## ordered AlP₀.₂₅As₀.₇₅ (space group I4̄2m), Ge_P defect, sublattice concentration 1/5
DFT (r2SCAN) results
a-axis lattice constant: 5.649 Å
c lattice constant: 11.26 Å
mean dopant-site bond length (CN = 4): 2.444 Å
volume change per atom: 0.841 %

## Al₃Pt₂Y (space group P6/mmm), Ni_Al defect, sublattice concentration 1/18
DFT (r2SCAN) results
a-axis lattice constant: 5.347 Å
c lattice constant: 4.191 Å
mean dopant-site bond length (CN = 8): 2.576 Å
volume change per atom: -0.913 %

## TlCsI₄ (space group P2₁/c), Cl_I defect (3-fold site), sublattice concentration 1/16
DFT (r2SCAN) results
a-axis lattice constant: 7.542 Å
unit-cell edge length b: 18.95 Å
c lattice constant: 8.618 Å
mean shortest interatomic distance from the doping site: 2.499 Å
volume change per atom: -0.411 %

## Ta₂PbBaO₆ (space group P4/mmm)
DFT (r2SCAN) results
a-axis lattice constant: 4.073 Å
c lattice constant: 8.173 Å
crystal density: 9.829 g/cm^3
average nearest-neighbor distance ⟨dNN⟩: 2.206 Å
average nearest-neighbor distance around Ta (CN = 6): 2.039 Å

## AgAlO2 (space group Pna21), Cd substituting for Al, 1 in 8
DFT (r2SCAN) results
a-axis lattice constant: 5.501 Å
unit-cell edge length b: 6.982 Å
c lattice constant: 5.449 Å
mean dopant-site bond length (CN = 4): 2.152 Å
volume change per atom: 2.680 %

## NiAg2Cu5 (space group Cm)
DFT (r2SCAN) results
a-axis lattice constant: 4.593 Å
unit-cell edge length b: 2.658 Å
c lattice constant: 16.98 Å
crystal density: 9.528 g/cm^3
average nearest-neighbor distance ⟨dNN⟩: 2.551 Å
average nearest-neighbor distance around Ni (CN = 12): 2.618 Å

## Zn₂Pt₂La (space group I4/mmm)
DFT (r2SCAN) results
a-axis lattice constant: 4.049 Å
c lattice constant: 11.85 Å
crystal density: 11.28 g/cm^3
average nearest-neighbor distance ⟨dNN⟩: 2.699 Å
closest atom–atom distance: 2.581 Å

## Y3ZnGa3Ge2 (space group P-62m)
DFT (r2SCAN) results
a-axis lattice constant: 7.104 Å
c lattice constant: 4.114 Å
crystal density: 6.340 g/cm^3
average nearest-neighbor distance ⟨dNN⟩: 2.746 Å
closest atom–atom distance: 2.691 Å

## Zr₃Se₂ (space group I4/mmm)
DFT (r2SCAN) results
a-axis lattice constant: 3.627 Å
c lattice constant: 17.00 Å

## 6H-BaFeO3 (space group P63/mmc), Re substituting for Fe (site 1 of 2), 1 in 6
DFT (r2SCAN) results
a-axis lattice constant: 5.673 Å
c lattice constant: 13.90 Å
mean dopant-site bond length (CN = 6): 1.910 Å
volume change per atom: 3.440 %

## Ag₅Y (space group F4̄3m)
DFT (r2SCAN) results
a-axis lattice constant: 7.757 Å

## Ga₇P₅As₂ (space group Imm2), Pb_Ga defect (site 4 of 4), sublattice concentration 1/14
DFT (r2SCAN) results
a-axis lattice constant: 3.919 Å
unit-cell edge length b: 27.85 Å
c lattice constant: 5.536 Å
mean dopant-site bond length (CN = 4): 2.718 Å
volume change per atom: 3.081 %

## La3IrAu (space group Cmcm)
DFT (r2SCAN) results
a-axis lattice constant: 4.204 Å
unit-cell edge length b: 13.43 Å
c lattice constant: 10.77 Å
crystal density: 8.807 g/cm^3
average nearest-neighbor distance ⟨dNN⟩: 2.916 Å
closest atom–atom distance: 2.864 Å

## Pt₂RhSc (space group P4/mmm), W_Sc defect, sublattice concentration 1/8
DFT (r2SCAN) results
a-axis lattice constant: 3.914 Å
c lattice constant: 3.995 Å
mean dopant-site bond length (CN = 12): 2.736 Å
volume change per atom: -0.616 %

## GeSi₁₃ (space group R3m)
DFT (PBEsol) results
a-axis lattice constant: 3.855 Å
c lattice constant: 66.03 Å

## Sc₅YS₆ (space group C2/m)
DFT (r2SCAN) results
a-axis lattice constant: 6.452 Å
unit-cell edge length b: 11.17 Å
c lattice constant: 6.452 Å
crystal density: 3.835 g/cm^3
average nearest-neighbor distance ⟨dNN⟩: 2.600 Å
lattice angle β of the conventional cell: 109.5 degrees

## ScKS₂ (space group R3̄m)
DFT (r2SCAN) results
a-axis lattice constant: 3.826 Å
c lattice constant: 21.77 Å
experimental value: a = 3.811, c = 21.719 Å (292 K, diffraction)

## PdIrRu (space group P3m1)
DFT (r2SCAN) results
a-axis lattice constant: 2.715 Å
c lattice constant: 13.33 Å

## Sc2GaAl2N5 (space group R3m), Ge substituting for Al (site 2 of 2), 1 in 8
DFT (r2SCAN) results
a-axis lattice constant: 3.024 Å
c lattice constant: 36.92 Å
mean dopant-site bond length (CN = 6): 2.066 Å
volume change per atom: 0.147 %

## CuCo₇ (space group R3̄m)
DFT (r2SCAN) results
a-axis lattice constant: 2.483 Å
c lattice constant: 48.99 Å

## Cu₄Sr₃As₄ (space group P3̄m1)
DFT (r2SCAN) results
a-axis lattice constant: 4.172 Å
c lattice constant: 15.73 Å

## SnMgK₂Te₄ (space group I4̄2m)
hybrid DFT (HSE06) results
a-axis lattice constant: 8.750 Å
c lattice constant: 7.317 Å
crystal density: 4.337 g/cm^3
average nearest-neighbor distance ⟨dNN⟩: 2.998 Å
closest atom–atom distance: 2.764 Å

## PtTe (space group P6₃/mmc), Sb_Pt defect, sublattice concentration 1/16
DFT (r2SCAN) results
a-axis lattice constant: 4.274 Å
c lattice constant: 5.677 Å
mean dopant-site bond length (CN = 8): 2.993 Å
volume change per atom: 2.633 %

## ZnNa₂Cl₂Br₂ (space group Cmmm)
hybrid DFT (HSE06) results
a-axis lattice constant: 7.951 Å
unit-cell edge length b: 11.80 Å
c lattice constant: 3.848 Å
crystal density: 3.147 g/cm^3
average nearest-neighbor distance ⟨dNN⟩: 2.633 Å
average nearest-neighbor distance around Zn (CN = 6): 2.601 Å